Relaxed structures from a DFT study of Sr on W's site in WSe2 (P63/mmc)

They can include metastable forms and reference structures, such as a clean host or a free molecule. Learned potentials proposed many of the starting structures, and made any amorphous part.

A periodic cell (Se76SrW37, charge -3, atomic moments summing to 0.8 μB), relaxed in r2SCAN+rVV10:
114
Lattice="-11.5501 -8.5737 0 -13.2001 5.7158 0 -6.6001 0 -13.1509" pbc="T T T"
Se -18.147 -4.468 -11.603
Se -29.448 -2.043 -11.609
Se -8.497 0.808 -11.603
Se -24.697 -4.775 -11.532
Se -21.398 -4.783 -11.489
Se -14.888 -4.788 -11.491
Se -9.984 -1.967 -11.543
Se -26.298 -1.942 -11.54
Se -23.054 -1.909 -11.53
Se -13.236 -1.936 -11.531
Se -19.813 -1.789 -11.542
Se -16.487 -1.803 -11.546
Se -24.775 0.923 -11.53
Se -11.639 0.913 -11.542
Se -21.463 0.998 -11.53
Se -18.156 1.006 -11.53
Se -14.846 0.958 -11.544
Se -16.417 3.76 -11.542
Se -19.8 3.862 -11.492
Sr -18.143 -6.668 -9.862
W -14.714 -6.733 -9.863
W -26.335 -3.84 -9.863
W -23.056 -3.817 -9.863
W -13.225 -3.838 -9.862
W -16.486 -3.656 -9.863
W -19.799 -3.648 -9.863
W -24.697 -0.98 -9.863
W -11.609 -0.988 -9.863
W -8.374 -1.038 -9.863
W -21.446 -0.89 -9.863
W -18.147 -0.881 -9.863
W -14.851 -0.916 -9.863
W -10.03 1.835 -9.863
W -23.15 1.883 -9.863
W -19.808 1.948 -9.863
W -16.464 1.896 -9.863
W -13.225 1.893 -9.863
W -18.025 4.685 -9.863
Se -21.397 -4.783 -8.237
Se -14.888 -4.788 -8.235
Se -11.574 -4.793 -8.196
Se -9.984 -1.967 -8.183
Se -26.298 -1.942 -8.186
Se -23.054 -1.909 -8.195
Se -13.236 -1.936 -8.195
Se -19.812 -1.789 -8.184
Se -16.488 -1.803 -8.18
Se -11.638 0.913 -8.184
Se -21.462 0.998 -8.195
Se -18.155 1.006 -8.197
Se -14.846 0.957 -8.182
Se -16.417 3.76 -8.184
Se -13.147 3.799 -8.194
Se -19.799 3.862 -8.234
Se -16.247 -7.759 -8.117
Se -18.147 -4.467 -8.123
Se -8.497 0.809 -8.122
Se -18.149 -6.668 -4.967
Se -14.845 -6.668 -4.954
Se -23.1 -3.807 -4.951
Se -19.805 -3.809 -4.956
Se -16.496 -3.809 -4.958
Se -13.198 -3.813 -4.951
Se -18.151 -0.953 -4.954
Se -14.848 -0.952 -4.952
Se -11.55 -0.954 -4.954
Se -8.249 -0.957 -4.958
Se -4.95 -0.955 -4.957
Se -19.801 1.906 -4.955
Se -16.5 1.906 -4.952
Se -13.201 1.907 -4.952
Se -9.903 1.909 -4.958
Se -14.85 4.766 -4.951
Se -11.549 -6.668 -4.942
Se -9.903 -3.813 -4.949
Se -21.453 -0.953 -4.949
W -13.2 -7.621 -3.279
W -21.451 -4.762 -3.286
W -18.149 -4.761 -3.297
W -14.85 -4.763 -3.287
W -11.55 -4.762 -3.277
W -8.248 -4.763 -3.287
W -23.099 -1.905 -3.277
W -19.801 -1.905 -3.287
W -16.499 -1.906 -3.289
W -13.199 -1.906 -3.286
W -9.899 -1.905 -3.288
W -6.599 -1.906 -3.288
W -18.151 0.953 -3.288
W -14.849 0.954 -3.287
W -11.55 0.953 -3.289
W -8.25 0.952 -3.298
W -4.949 0.953 -3.296
W -16.5 3.811 -3.288
W -13.199 3.811 -3.287
Se -14.855 -6.667 -1.621
Se -11.55 -6.669 -1.608
Se -23.101 -3.813 -1.616
Se -19.798 -3.812 -1.624
Se -16.501 -3.812 -1.623
Se -13.203 -3.809 -1.617
Se -9.896 -3.808 -1.618
Se -6.6 -3.811 -1.62
Se -21.446 -0.95 -1.617
Se -18.148 -0.953 -1.624
Se -14.85 -0.952 -1.623
Se -11.549 -0.952 -1.622
Se -8.248 -0.95 -1.627
Se -4.95 -0.95 -1.624
Se -16.5 1.905 -1.623
Se -13.199 1.906 -1.62
Se -9.898 1.903 -1.627
Se -6.601 1.906 -1.633
Se -14.85 4.76 -1.618

A periodic cell (Se36SrW17, charge -1, net moment 1 μB), relaxed in HSE06:
54
Lattice="9.9001 0 0 4.95 8.5737 0 0 0 13.1509" pbc="T T T"
Se 1.874 0.813 1.536
Se 8.044 0.833 1.548
Se 9.891 4.08 1.538
Se 4.953 0.93 1.587
Se 8.288 6.692 1.567
Se 11.527 6.688 1.583
Se 3.273 3.797 1.677
Se 6.627 3.8 1.669
Se 4.953 6.702 1.665
W 3.394 1.829 3.285
W 6.507 1.846 3.284
Sr 9.911 1.913 3.284
W 4.953 4.77 3.285
W 8.241 4.912 3.286
W 11.527 4.888 3.285
W 6.719 7.537 3.282
W 9.893 7.617 3.285
W 13.099 7.562 3.284
Se 3.273 3.797 4.892
Se 6.626 3.799 4.9
Se 4.954 6.702 4.903
Se 1.875 0.812 5.03
Se 8.045 0.833 5.02
Se 4.954 0.928 4.982
Se 9.891 4.077 5.033
Se 8.287 6.693 5.003
Se 11.528 6.687 4.986
Se 3.3 1.906 8.209
Se 6.599 1.905 8.209
Se 9.9 1.904 8.205
Se 4.948 4.762 8.205
Se 8.246 4.762 8.209
Se 11.55 4.762 8.207
Se 6.597 7.62 8.211
Se 9.899 7.622 8.211
Se 13.2 7.621 8.208
W 1.655 0.958 9.86
W 4.954 0.96 9.86
W 8.256 0.958 9.86
W 3.306 3.815 9.86
W 6.601 3.815 9.86
W 9.905 3.815 9.859
W 4.954 6.67 9.859
W 8.252 6.672 9.859
W 11.557 6.671 9.859
Se 3.299 1.905 11.512
Se 6.6 1.905 11.511
Se 9.899 1.905 11.514
Se 4.948 4.761 11.514
Se 8.247 4.761 11.508
Se 11.551 4.762 11.51
Se 6.597 7.619 11.51
Se 9.9 7.62 11.508
Se 13.2 7.62 11.51

A periodic cell (Se36SrW17, charge -2, net moment 2 μB), relaxed in HSE06:
54
Lattice="9.9001 0 0 4.95 8.5737 0 0 0 13.1509" pbc="T T T"
Se 1.866 0.825 1.526
Se 8.057 0.843 1.536
Se 9.898 4.072 1.528
Se 4.963 0.928 1.568
Se 8.281 6.691 1.59
Se 11.532 6.7 1.573
Se 3.257 3.787 1.684
Se 6.623 3.801 1.669
Se 4.951 6.69 1.667
W 3.408 1.81 3.285
W 6.501 1.845 3.284
Sr 9.913 1.916 3.283
W 4.942 4.758 3.285
W 8.248 4.883 3.286
W 11.524 4.905 3.284
W 6.695 7.558 3.283
W 9.909 7.631 3.285
W 13.106 7.565 3.285
Se 3.257 3.788 4.886
Se 6.623 3.801 4.899
Se 4.952 6.69 4.904
Se 1.866 0.825 5.04
Se 8.059 0.842 5.032
Se 4.964 0.926 5.002
Se 9.897 4.069 5.043
Se 8.281 6.691 4.98
Se 11.533 6.699 4.997
Se 3.3 1.905 8.206
Se 6.6 1.905 8.206
Se 9.9 1.905 8.203
Se 4.949 4.763 8.201
Se 8.247 4.762 8.205
Se 11.55 4.762 8.203
Se 6.597 7.62 8.206
Se 9.899 7.622 8.208
Se 13.2 7.623 8.203
W 1.655 0.956 9.86
W 4.954 0.959 9.861
W 8.255 0.957 9.859
W 3.306 3.815 9.859
W 6.6 3.814 9.86
W 9.904 3.816 9.859
W 4.952 6.669 9.859
W 8.251 6.671 9.859
W 11.556 6.671 9.858
Se 3.299 1.905 11.516
Se 6.601 1.904 11.516
Se 9.9 1.905 11.516
Se 4.949 4.762 11.518
Se 8.248 4.761 11.512
Se 11.551 4.763 11.513
Se 6.597 7.62 11.514
Se 9.9 7.619 11.511
Se 13.2 7.621 11.513

A periodic cell (Se36SrW17, charge -3, net moment 1 μB), relaxed in HSE06:
54
Lattice="9.9001 0 0 4.95 8.5737 0 0 0 13.1509" pbc="T T T"
Se 1.845 0.837 1.519
Se 8.049 0.841 1.539
Se 9.898 4.047 1.525
Se 4.939 0.94 1.596
Se 8.273 6.691 1.593
Se 11.533 6.677 1.605
Se 3.296 3.81 1.667
Se 6.631 3.804 1.665
Se 4.956 6.692 1.661
W 3.367 1.86 3.284
W 6.505 1.853 3.283
Sr 9.907 1.904 3.285
W 4.967 4.771 3.284
W 11.547 4.843 3.284
W 8.258 4.883 3.284
W 6.689 7.563 3.285
W 9.891 7.623 3.284
W 13.124 7.564 3.286
Se 3.297 3.809 4.901
Se 6.631 3.803 4.902
Se 4.957 6.69 4.91
Se 8.05 0.839 5.03
Se 4.94 0.939 4.972
Se 9.898 4.046 5.044
Se 8.274 6.691 4.976
Se 11.534 6.675 4.964
Se 1.846 0.836 5.05
Se 3.3 1.906 8.204
Se 6.599 1.905 8.205
Se 9.9 1.906 8.201
Se 4.949 4.763 8.2
Se 8.247 4.763 8.204
Se 11.55 4.762 8.202
Se 6.597 7.62 8.205
Se 9.898 7.622 8.207
Se 13.2 7.622 8.203
W 1.655 0.956 9.86
W 4.953 0.96 9.861
W 8.255 0.957 9.859
W 3.305 3.815 9.859
W 6.601 3.815 9.86
W 9.904 3.816 9.859
W 4.954 6.669 9.859
W 8.25 6.671 9.86
W 11.557 6.67 9.858
Se 3.299 1.905 11.517
Se 6.601 1.904 11.516
Se 9.9 1.905 11.517
Se 4.95 4.762 11.519
Se 8.247 4.762 11.514
Se 11.551 4.763 11.515
Se 6.598 7.62 11.515
Se 9.901 7.619 11.512
Se 13.2 7.62 11.514

A periodic cell (Se36SrW17, charge -4), relaxed in HSE06:
54
Lattice="9.9001 0 0 4.95 8.5737 0 0 0 13.1509" pbc="T T T"
Se 1.842 0.848 1.521
Se 8.062 0.848 1.51
Se 9.903 4.035 1.521
Se 4.96 0.939 1.588
Se 8.268 6.684 1.619
Se 11.543 6.692 1.595
Se 3.283 3.803 1.672
Se 6.614 3.811 1.657
Se 4.956 6.685 1.661
W 3.382 1.84 3.285
W 6.513 1.868 3.281
Sr 9.888 1.896 3.285
W 4.953 4.766 3.284
W 8.255 4.84 3.282
W 11.532 4.864 3.284
W 6.665 7.585 3.287
W 9.91 7.631 3.284
W 13.128 7.566 3.288
Se 3.283 3.803 4.896
Se 6.617 3.81 4.905
Se 4.956 6.681 4.915
Se 8.269 6.681 4.949
Se 4.963 0.939 4.979
Se 9.904 4.034 5.046
Se 11.541 6.689 4.975
Se 1.844 0.846 5.051
Se 8.063 0.845 5.06
Se 3.301 1.905 8.202
Se 6.601 1.904 8.202
Se 9.901 1.907 8.199
Se 4.95 4.764 8.195
Se 8.247 4.762 8.203
Se 11.551 4.763 8.201
Se 6.596 7.619 8.202
Se 9.899 7.622 8.204
Se 13.201 7.624 8.199
W 1.656 0.956 9.859
W 4.955 0.959 9.861
W 8.256 0.958 9.859
W 3.308 3.816 9.859
W 6.599 3.813 9.859
W 9.904 3.817 9.86
W 4.952 6.668 9.86
W 8.25 6.671 9.86
W 11.557 6.672 9.858
Se 3.3 1.905 11.519
Se 6.603 1.903 11.521
Se 9.902 1.906 11.519
Se 4.951 4.763 11.524
Se 8.245 4.762 11.516
Se 11.552 4.764 11.517
Se 6.597 7.62 11.517
Se 9.9 7.62 11.515
Se 13.201 7.622 11.517

A periodic cell (Se36SrW17, net moment 2 μB), relaxed in HSE06:
54
Lattice="9.9001 0 0 4.95 8.5737 0 0 0 13.1509" pbc="T T T"
Se 1.896 0.796 1.534
Se 7.996 0.805 1.535
Se 9.888 4.103 1.538
Se 4.942 0.927 1.614
Se 8.29 6.691 1.587
Se 11.52 6.676 1.611
Se 3.291 3.806 1.679
Se 6.635 3.794 1.688
Se 4.952 6.71 1.687
Sr 9.899 1.901 3.2
W 3.374 1.848 3.3
W 6.498 1.833 3.306
W 4.961 4.77 3.303
W 8.256 4.909 3.301
W 11.538 4.857 3.3
W 6.732 7.55 3.298
W 9.892 7.615 3.304
W 13.083 7.565 3.301
Se 3.288 3.804 4.922
Se 6.635 3.796 4.92
Se 4.955 6.71 4.917
Se 1.835 0.829 5.011
Se 8.058 0.84 5.008
Se 4.938 0.928 4.996
Se 9.887 4.032 5.011
Se 8.286 6.689 5.022
Se 11.522 6.67 4.998
Se 3.299 1.905 8.21
Se 6.599 1.904 8.21
Se 9.9 1.904 8.209
Se 4.949 4.762 8.206
Se 8.249 4.762 8.21
Se 11.549 4.761 8.209
Se 6.599 7.622 8.211
Se 9.9 7.622 8.212
Se 13.199 7.621 8.209
W 1.655 0.957 9.863
W 4.954 0.959 9.86
W 8.254 0.957 9.861
W 3.305 3.815 9.859
W 6.603 3.815 9.858
W 9.905 3.815 9.86
W 4.954 6.671 9.858
W 8.253 6.672 9.859
W 11.556 6.671 9.859
Se 3.3 1.907 11.512
Se 6.599 1.907 11.51
Se 9.899 1.906 11.515
Se 4.95 4.763 11.512
Se 8.247 4.763 11.508
Se 11.552 4.764 11.509
Se 6.598 7.618 11.509
Se 9.9 7.62 11.508
Se 13.2 7.618 11.509

A periodic cell (Se36SrW17), relaxed in HSE06 with forces of up to 0.11 eV/Å left:
54
Lattice="9.9001 0 0 4.95 8.5737 0 0 0 13.1509" pbc="T T T"
Se 1.897 0.795 1.543
Se 9.891 4.115 1.543
Se 8.024 0.818 1.564
Se 4.955 0.917 1.551
Se 8.298 6.699 1.567
Se 11.519 6.696 1.553
Se 3.233 3.772 1.697
Se 6.637 3.79 1.688
Se 4.949 6.697 1.682
W 3.447 1.794 3.296
W 6.466 1.813 3.294
Sr 9.925 1.928 3.255
W 4.932 4.748 3.293
W 8.238 4.936 3.292
W 11.535 4.95 3.296
W 6.731 7.525 3.286
W 13.064 7.542 3.291
W 9.908 7.628 3.293
Se 3.237 3.774 4.893
Se 6.637 3.79 4.897
Se 4.952 6.7 4.899
Se 1.877 0.809 5.018
Se 8.046 0.831 4.999
Se 4.957 0.915 5.038
Se 9.891 4.089 5.026
Se 8.293 6.7 5.019
Se 11.522 6.697 5.035
Se 3.299 1.906 8.214
Se 6.599 1.905 8.213
Se 9.899 1.904 8.209
Se 4.949 4.762 8.208
Se 8.246 4.762 8.214
Se 11.55 4.761 8.213
Se 6.597 7.62 8.215
Se 9.899 7.622 8.217
Se 13.2 7.621 8.212
W 1.653 0.957 9.864
W 4.954 0.96 9.864
W 8.255 0.957 9.863
W 3.306 3.815 9.863
W 6.6 3.815 9.863
W 9.904 3.814 9.862
W 4.953 6.668 9.862
W 8.252 6.671 9.863
W 11.557 6.671 9.862
Se 3.299 1.906 11.514
Se 6.599 1.905 11.514
Se 9.899 1.905 11.518
Se 4.949 4.761 11.517
Se 8.246 4.761 11.511
Se 11.552 4.762 11.512
Se 6.597 7.617 11.512
Se 9.901 7.62 11.509
Se 13.2 7.619 11.512

A periodic cell (Se36SrW17, charge -1, net moment 3 μB), relaxed in HSE06:
54
Lattice="9.9001 0 0 4.95 8.5737 0 0 0 13.1509" pbc="T T T"
Se 1.858 0.83 1.531
Se 8.049 0.838 1.527
Se 9.896 4.062 1.534
Se 4.957 0.929 1.584
Se 8.281 6.69 1.588
Se 11.53 6.693 1.585
Se 3.277 3.8 1.671
Se 6.626 3.801 1.667
Se 4.952 6.699 1.669
W 3.384 1.832 3.285
W 6.51 1.841 3.284
Sr 9.896 1.904 3.284
W 4.951 4.764 3.285
W 8.261 4.876 3.285
W 11.529 4.874 3.285
W 6.702 7.574 3.284
W 9.905 7.625 3.285
W 13.099 7.575 3.285
Se 3.278 3.799 4.899
Se 6.626 3.8 4.901
Se 4.953 6.699 4.902
Se 1.859 0.828 5.036
Se 8.051 0.837 5.042
Se 4.959 0.927 4.985
Se 9.897 4.058 5.037
Se 8.281 6.689 4.982
Se 11.531 6.69 4.986
Se 3.3 1.905 8.207
Se 6.6 1.904 8.207
Se 9.9 1.904 8.205
Se 4.949 4.762 8.204
Se 8.248 4.762 8.207
Se 11.55 4.762 8.205
Se 6.598 7.62 8.208
Se 9.899 7.621 8.21
Se 13.201 7.622 8.206
W 1.655 0.957 9.86
W 4.954 0.959 9.86
W 8.255 0.957 9.859
W 3.306 3.815 9.859
W 6.601 3.815 9.859
W 9.905 3.816 9.858
W 4.953 6.67 9.859
W 8.251 6.671 9.859
W 11.556 6.671 9.859
Se 3.299 1.905 11.513
Se 6.601 1.905 11.513
Se 9.9 1.906 11.514
Se 4.949 4.763 11.515
Se 8.248 4.762 11.51
Se 11.55 4.763 11.511
Se 6.598 7.62 11.512
Se 9.899 7.62 11.509
Se 13.2 7.621 11.511

A periodic cell (Se36SrW17, charge -1, net moment 1 μB), relaxed in DD-RSH-CAM:
54
Lattice="9.9001 0 0 4.95 8.5737 0 0 0 13.1509" pbc="T T T"
Se 1.875 0.811 1.53
Se 8.045 0.833 1.542
Se 9.89 4.081 1.533
Se 4.953 0.931 1.583
Se 8.289 6.692 1.562
Se 11.527 6.688 1.58
Se 3.272 3.797 1.674
Se 6.628 3.8 1.664
Se 4.953 6.702 1.66
W 3.392 1.828 3.284
W 6.509 1.847 3.284
Sr 9.912 1.913 3.284
W 4.954 4.77 3.285
W 8.24 4.912 3.286
W 11.525 4.888 3.285
W 6.719 7.536 3.282
W 9.893 7.617 3.285
W 13.101 7.564 3.284
Se 3.273 3.797 4.896
Se 6.627 3.799 4.905
Se 4.954 6.703 4.908
Se 1.876 0.811 5.036
Se 8.046 0.833 5.026
Se 4.954 0.929 4.986
Se 9.89 4.079 5.039
Se 8.287 6.693 5.007
Se 11.529 6.687 4.989
Se 3.299 1.906 8.205
Se 6.598 1.905 8.205
Se 9.899 1.904 8.201
Se 4.948 4.762 8.201
Se 8.246 4.762 8.205
Se 11.55 4.762 8.203
Se 6.597 7.62 8.207
Se 9.899 7.622 8.207
Se 13.199 7.62 8.204
W 1.655 0.958 9.86
W 4.954 0.96 9.86
W 8.256 0.958 9.86
W 3.306 3.815 9.86
W 6.601 3.815 9.86
W 9.905 3.815 9.859
W 4.954 6.67 9.859
W 8.252 6.672 9.859
W 11.557 6.671 9.859
Se 3.299 1.905 11.516
Se 6.599 1.904 11.515
Se 9.899 1.905 11.517
Se 4.948 4.761 11.518
Se 8.247 4.761 11.512
Se 11.55 4.762 11.514
Se 6.597 7.618 11.514
Se 9.9 7.619 11.512
Se 13.2 7.619 11.514

A periodic cell (Se36SrW17, charge -2, net moment 2 μB), relaxed in DD-RSH-CAM:
54
Lattice="9.9001 0 0 4.95 8.5737 0 0 0 13.1509" pbc="T T T"
Se 1.866 0.825 1.526
Se 8.057 0.843 1.536
Se 9.898 4.072 1.528
Se 4.963 0.928 1.567
Se 8.282 6.691 1.589
Se 11.532 6.701 1.573
Se 3.257 3.787 1.683
Se 6.623 3.801 1.669
Se 4.951 6.69 1.666
W 3.408 1.811 3.285
W 6.502 1.845 3.284
Sr 9.913 1.916 3.283
W 4.943 4.758 3.285
W 8.248 4.883 3.286
W 11.524 4.906 3.284
W 6.695 7.559 3.283
W 9.91 7.631 3.285
W 13.106 7.565 3.285
Se 3.257 3.788 4.886
Se 6.623 3.801 4.9
Se 4.952 6.69 4.904
Se 1.867 0.825 5.04
Se 8.059 0.842 5.032
Se 4.965 0.926 5.002
Se 9.897 4.069 5.043
Se 8.281 6.692 4.98
Se 11.533 6.699 4.997
Se 3.3 1.905 8.205
Se 6.599 1.905 8.205
Se 9.9 1.905 8.203
Se 4.949 4.763 8.201
Se 8.247 4.762 8.204
Se 11.55 4.762 8.203
Se 6.597 7.62 8.206
Se 9.898 7.622 8.208
Se 13.2 7.623 8.203
W 1.654 0.956 9.86
W 4.953 0.959 9.861
W 8.255 0.957 9.859
W 3.305 3.815 9.859
W 6.6 3.814 9.86
W 9.904 3.816 9.859
W 4.952 6.668 9.859
W 8.251 6.67 9.859
W 11.556 6.671 9.858
Se 3.299 1.904 11.516
Se 6.601 1.904 11.516
Se 9.9 1.905 11.516
Se 4.949 4.762 11.518
Se 8.248 4.761 11.513
Se 11.551 4.763 11.513
Se 6.597 7.619 11.514
Se 9.9 7.618 11.511
Se 13.2 7.62 11.513

A periodic cell (Se36SrW17, charge -3, net moment 1 μB), relaxed in DD-RSH-CAM:
54
Lattice="9.9001 0 0 4.95 8.5737 0 0 0 13.1509" pbc="T T T"
Se 1.847 0.837 1.514
Se 8.05 0.842 1.532
Se 9.898 4.047 1.519
Se 4.941 0.94 1.592
Se 8.274 6.69 1.589
Se 11.534 6.678 1.6
Se 3.295 3.809 1.665
Se 6.63 3.804 1.66
Se 4.956 6.694 1.658
W 3.368 1.857 3.285
W 6.507 1.854 3.283
Sr 9.907 1.905 3.285
W 4.966 4.772 3.284
W 11.543 4.845 3.284
W 8.258 4.881 3.284
W 6.691 7.565 3.285
W 9.892 7.622 3.284
W 13.122 7.567 3.286
Se 3.295 3.809 4.903
Se 6.63 3.803 4.906
Se 4.957 6.692 4.914
Se 8.051 0.839 5.037
Se 4.943 0.939 4.976
Se 8.275 6.689 4.98
Se 11.534 6.675 4.968
Se 1.849 0.836 5.056
Se 9.898 4.046 5.05
Se 3.3 1.905 8.2
Se 6.599 1.905 8.201
Se 9.9 1.906 8.198
Se 4.949 4.763 8.195
Se 8.247 4.763 8.2
Se 11.55 4.762 8.198
Se 6.597 7.619 8.201
Se 9.898 7.622 8.203
Se 13.2 7.622 8.199
W 1.655 0.956 9.86
W 4.953 0.96 9.861
W 8.255 0.957 9.859
W 3.306 3.815 9.859
W 6.601 3.815 9.86
W 9.904 3.817 9.859
W 4.953 6.669 9.859
W 8.25 6.67 9.86
W 11.557 6.67 9.858
Se 3.299 1.905 11.521
Se 6.601 1.904 11.52
Se 9.9 1.905 11.521
Se 4.95 4.762 11.524
Se 8.247 4.761 11.518
Se 11.551 4.763 11.519
Se 6.598 7.619 11.519
Se 9.9 7.619 11.516
Se 13.2 7.62 11.517

A periodic cell (Se36SrW17, charge -4), relaxed in DD-RSH-CAM:
54
Lattice="9.9001 0 0 4.95 8.5737 0 0 0 13.1509" pbc="T T T"
Se 1.844 0.848 1.516
Se 8.062 0.848 1.504
Se 9.904 4.037 1.516
Se 4.961 0.939 1.583
Se 8.268 6.684 1.615
Se 11.543 6.693 1.591
Se 3.281 3.802 1.67
Se 6.615 3.811 1.654
Se 4.956 6.686 1.66
W 3.382 1.837 3.285
W 6.513 1.865 3.281
Sr 9.888 1.896 3.285
W 4.952 4.766 3.284
W 8.258 4.842 3.281
W 11.529 4.866 3.284
W 6.668 7.586 3.288
W 9.909 7.63 3.284
W 13.126 7.567 3.288
Se 3.281 3.802 4.898
Se 6.618 3.809 4.907
Se 4.956 6.682 4.917
Se 4.964 0.938 4.984
Se 8.269 6.682 4.954
Se 11.541 6.689 4.98
Se 1.846 0.845 5.056
Se 8.063 0.845 5.066
Se 9.904 4.036 5.051
Se 3.301 1.905 8.198
Se 6.601 1.904 8.198
Se 9.901 1.907 8.196
Se 4.95 4.764 8.19
Se 8.246 4.762 8.198
Se 11.551 4.763 8.197
Se 6.596 7.618 8.198
Se 9.899 7.622 8.2
Se 13.201 7.624 8.194
W 1.656 0.955 9.858
W 4.954 0.959 9.861
W 8.256 0.958 9.859
W 3.308 3.816 9.859
W 6.598 3.813 9.859
W 9.904 3.818 9.86
W 4.951 6.667 9.86
W 8.25 6.671 9.86
W 11.557 6.671 9.858
Se 3.3 1.905 11.523
Se 6.603 1.903 11.525
Se 9.902 1.906 11.523
Se 4.951 4.763 11.529
Se 8.245 4.761 11.52
Se 11.551 4.764 11.52
Se 6.597 7.619 11.521
Se 9.9 7.62 11.519
Se 13.2 7.622 11.52

A periodic cell (Se36SrW17, net moment 2 μB), relaxed in DD-RSH-CAM:
54
Lattice="9.9001 0 0 4.95 8.5737 0 0 0 13.1509" pbc="T T T"
Se 1.898 0.795 1.528
Se 7.996 0.805 1.527
Se 9.887 4.105 1.532
Se 4.944 0.928 1.611
Se 8.29 6.691 1.585
Se 11.521 6.677 1.607
Se 3.291 3.805 1.676
Se 6.634 3.795 1.682
Se 4.952 6.709 1.681
Sr 9.899 1.901 3.197
W 3.372 1.847 3.301
W 6.501 1.835 3.306
W 4.962 4.77 3.303
W 8.255 4.906 3.302
W 11.536 4.855 3.3
W 6.729 7.551 3.298
W 9.893 7.615 3.304
W 13.086 7.566 3.301
Se 3.288 3.804 4.926
Se 6.635 3.796 4.926
Se 4.955 6.71 4.923
Se 1.835 0.829 5.017
Se 8.06 0.841 5.015
Se 4.939 0.929 5
Se 9.887 4.032 5.017
Se 8.285 6.689 5.025
Se 11.524 6.671 5.001
Se 3.299 1.904 8.207
Se 6.599 1.903 8.206
Se 9.9 1.904 8.205
Se 4.949 4.762 8.202
Se 8.249 4.762 8.205
Se 11.549 4.761 8.204
Se 6.599 7.622 8.207
Se 9.899 7.622 8.208
Se 13.199 7.621 8.205
W 1.655 0.958 9.863
W 4.954 0.959 9.86
W 8.254 0.957 9.861
W 3.305 3.815 9.859
W 6.603 3.815 9.858
W 9.905 3.815 9.86
W 4.954 6.671 9.858
W 8.253 6.671 9.859
W 11.556 6.671 9.859
Se 3.3 1.907 11.516
Se 6.598 1.906 11.514
Se 9.898 1.906 11.519
Se 4.949 4.763 11.515
Se 8.247 4.763 11.512
Se 11.551 4.764 11.513
Se 6.598 7.618 11.513
Se 9.9 7.62 11.512
Se 13.199 7.618 11.513

A periodic cell (Se36SrW17), relaxed in DD-RSH-CAM with forces of up to 0.11 eV/Å left:
54
Lattice="9.9001 0 0 4.95 8.5737 0 0 0 13.1509" pbc="T T T"
Se 1.899 0.794 1.536
Se 9.891 4.119 1.537
Se 8.023 0.817 1.556
Se 4.956 0.918 1.55
Se 8.298 6.699 1.567
Se 11.52 6.696 1.553
Se 3.232 3.772 1.694
Se 6.636 3.791 1.685
Se 4.948 6.696 1.679
Sr 9.926 1.929 3.248
W 3.446 1.794 3.297
W 6.469 1.815 3.295
W 4.931 4.746 3.294
W 8.237 4.933 3.293
W 11.535 4.948 3.297
W 6.729 7.525 3.285
W 13.067 7.544 3.292
W 9.907 7.628 3.295
Se 3.237 3.774 4.899
Se 6.636 3.791 4.902
Se 4.952 6.699 4.903
Se 1.875 0.81 5.022
Se 8.05 0.833 5.004
Se 4.959 0.915 5.04
Se 9.891 4.087 5.03
Se 8.293 6.7 5.021
Se 11.523 6.698 5.038
Se 3.299 1.905 8.211
Se 6.599 1.905 8.21
Se 9.899 1.904 8.207
Se 4.948 4.762 8.205
Se 8.246 4.761 8.211
Se 11.55 4.761 8.21
Se 6.597 7.62 8.212
Se 9.899 7.622 8.214
Se 13.2 7.621 8.209
W 1.653 0.957 9.865
W 4.954 0.96 9.864
W 8.255 0.957 9.864
W 3.306 3.815 9.862
W 6.6 3.815 9.863
W 9.904 3.814 9.862
W 4.953 6.668 9.862
W 8.252 6.671 9.863
W 11.557 6.671 9.862
Se 3.299 1.906 11.516
Se 6.599 1.905 11.517
Se 9.898 1.905 11.521
Se 4.948 4.761 11.52
Se 8.246 4.761 11.513
Se 11.551 4.762 11.514
Se 6.596 7.617 11.515
Se 9.901 7.619 11.512
Se 13.2 7.618 11.515

A periodic cell (Se36SrW17, charge -1, net moment 3 μB), relaxed in DD-RSH-CAM:
54
Lattice="9.9001 0 0 4.95 8.5737 0 0 0 13.1509" pbc="T T T"
Se 1.861 0.831 1.524
Se 8.049 0.839 1.52
Se 9.899 4.063 1.526
Se 4.957 0.93 1.585
Se 8.279 6.689 1.59
Se 11.532 6.692 1.585
Se 3.277 3.8 1.665
Se 6.626 3.801 1.663
Se 4.952 6.699 1.665
W 3.382 1.833 3.285
W 6.512 1.839 3.284
Sr 9.895 1.903 3.284
W 4.948 4.762 3.285
W 8.263 4.871 3.285
W 11.528 4.872 3.285
W 6.7 7.578 3.285
W 9.905 7.625 3.285
W 13.098 7.577 3.285
Se 3.278 3.799 4.905
Se 6.626 3.8 4.905
Se 4.953 6.698 4.906
Se 1.862 0.83 5.044
Se 8.051 0.837 5.049
Se 4.959 0.929 4.984
Se 9.899 4.06 5.044
Se 8.28 6.688 4.979
Se 11.532 6.69 4.984
Se 3.3 1.905 8.205
Se 6.599 1.905 8.205
Se 9.9 1.905 8.201
Se 4.949 4.762 8.2
Se 8.247 4.762 8.204
Se 11.551 4.762 8.203
Se 6.598 7.62 8.206
Se 9.899 7.621 8.207
Se 13.201 7.621 8.204
W 1.655 0.957 9.86
W 4.954 0.959 9.86
W 8.255 0.958 9.859
W 3.306 3.816 9.859
W 6.601 3.816 9.859
W 9.905 3.815 9.859
W 4.954 6.67 9.859
W 8.252 6.671 9.859
W 11.556 6.672 9.859
Se 3.299 1.906 11.516
Se 6.6 1.905 11.515
Se 9.9 1.905 11.518
Se 4.949 4.762 11.519
Se 8.248 4.762 11.513
Se 11.551 4.763 11.514
Se 6.598 7.619 11.514
Se 9.899 7.619 11.512
Se 13.2 7.62 11.514
